r²SCAN+rVV10 predicts that Cd2SbN3 in Cmc2_1, orthorhombic has a density ρ of 6.89 g/cm³, an E_compound − E_competing phases of 297 meV atom⁻¹ and an E_coh per atom of 3.06 eV/atom.

r²SCAN+U gives W8Sn8O33 in P1, triclinic a heat of formation of -2.0 eV/atom.

r²SCAN+U+rVV10 gives Co2TeO6 in R-3, rhombohedral a net spin moment of 0.0 μB per atom.

DFT (r2SCAN) gives BiMgO3 in R3 a heat of formation of -1.8 eV/atom.

DFT (r2SCAN) predicts that La12OCl34 in Pm has a volume per atom of 27 Å3/atom.

DFT (r2SCAN) gives the (112) surface of Sn2RhMg in Cmcm, orthorhombic an E_vac − EF of 4.3 eV.

r²SCAN+rVV10 gives Li7Ag5Sc4Sn4O20 in C2/m a volume per atom of 12 Å3/atom.

DFT (r2SCAN) gives the (010) surface of RuTiPdO6 in Cmmm, orthorhombic (slab: large) an adsorption energy E_ads of F at the r2SCAN level of 0.42 eV.

DFT (r2SCAN) predicts that the (001) surface of Nb28Ba7O43 in P2/m, monoclinic has a specific surface energy of 1.5 J/m².

DFT (r2SCAN) predicts that interstitial H in Ca2Pd9Hg in P4/mmm has a binding energy of a single interstitial H atom of 0.58 eV, a partial atomic volume of a single added H atom of 2.1 Å³ and a net cell magnetic moment change ΔM for one added H atom of 0.00 μ_B.

DFT (r2SCAN) gives AlZr6Te in Cmcm, orthorhombic a density ρ of 6.64 g/cm³, an E_compound − E_competing phases of 65 meV atom⁻¹, an E_coh per atom of 5.38 eV/atom and a Fermi-level density of states of 0.84 per eV per atom.

hybrid DFT (HSE06) gives ZnMg2O3 in Immm, orthorhombic (remark: or more) a minimum vertical separation between the two lowest conduction bands near the CBM (HSE06) of 3 eV and a min[E_CB2(k) − E_CB1(k)] for k near the CBM (HSE06, up to 5 eV) of 5.00 eV.

DFT (r2SCAN) predicts that Ga3Zn5Th8Si10 in Amm2, orthorhombic has a net spin moment of 0.0 μB per atom.

DD-RSH-CAM with spin-orbit coupling predicts that NaLaTi2O6 in R32 has a calculated energy gap of 4.5 eV.

DFT (r2SCAN) gives Sc2Si2O7 in P41212 a shear modulus G of 92 GPa and a Young's modulus E of 236 GPa. Experimentally, Sc2Si2O7 (beta (type C), C2/m) has a Young's modulus of 229 GPa (ceramic, 300 K, nanoindentation).

DFT (r2SCAN) gives Y3Th5Co5Si9 in Amm2 a heat of formation of -0.6 eV/atom.

DFT (r2SCAN) predicts that the (0001) surface of Mn2Fe7Si3 in P3m1 has a specific surface energy of 2.1 J/m².

DFT (r2SCAN) predicts that aluminum orthotantalate (AlTaO4) in P2/c, monoclinic has a net spin moment of 0.0 μB per atom.

DFT (r2SCAN) gives Hg3Os4Zr3Hf3 in I4mm, tetragonal a heat of formation of -0.5 eV/atom.

hybrid DFT (HSE06) predicts that Cu5RhCa6As6 in P-62m, hexagonal has a heat of formation of -0.9 eV/atom.

hybrid DFT (HSE06) gives ZnThAsN in Pmmn, orthorhombic a calculated energy gap of 1.4 eV.

DFT (r2SCAN) gives Ta8KC4Se8 in P-3m1, trigonal a heat of formation of -1.0 eV/atom.

r²SCAN+rVV10 predicts that Sn3NiAs4 in I-42m, tetragonal has a density ρ of 5.77 g/cm³, an E_compound − E_competing phases of 79 meV atom⁻¹, an E_coh per atom of 3.53 eV/atom and a Fermi-level density of states of 0.13 per eV per atom.

DFT (r2SCAN) gives the (001) surface of Sc2CoGa in P4/mmm (remark: on the Sc side of (001), next to Sc) a r²SCAN barrier height Eb for dissociative chemisorption of gaseous CH4 of 0.71 eV and an energy of the CH4 dissociation transition state with the r2SCAN functional of 0.71 eV.

DFT (r2SCAN) predicts that BiSc3B4O12 in R3, rhombohedral has a bulk modulus K of 141 GPa.

DFT (r2SCAN) predicts that the (001) surface of Pd16Hf5ScSi7 in Pmm2, orthorhombic has a specific surface energy of 1.7 J/m².

DD-r²SCANH with spin-orbit coupling predicts that Cd6Te5S in P31m, trigonal has a lowest direct band-to-band transition energy minus band gap in DD-r2SCANH of 0.00 eV.

DFT (r2SCAN) gives the (10-10) surface of Hf2GeC in P6_3/mmc, hexagonal an E_vac − EF of 3.8 eV.

DFT (r2SCAN) predicts that Hf4RbN5 in R-3m, rhombohedral has a density ρ of 10.88 g/cm³, an E_compound − E_competing phases of 22 meV atom⁻¹, an E_coh per atom of 6.70 eV/atom and a Fermi-level density of states of 0.06 per eV per atom.

HSE06 with spin-orbit coupling gives Cu2HgTeI2 in Cmc21 a minimum direct gap minus fundamental gap from HSE06 with spin-orbit coupling of 0.00 eV and a SOC-induced band gap narrowing (HSE06) of 0.27 eV.

DFT (r2SCAN) gives K2CdO2 in Pbcn a heat of formation of -1.3 eV/atom.

DFT (r2SCAN) gives the (104) surface of Pd3Ni in P4/nmm, tetragonal a specific surface energy of 1.6 J/m².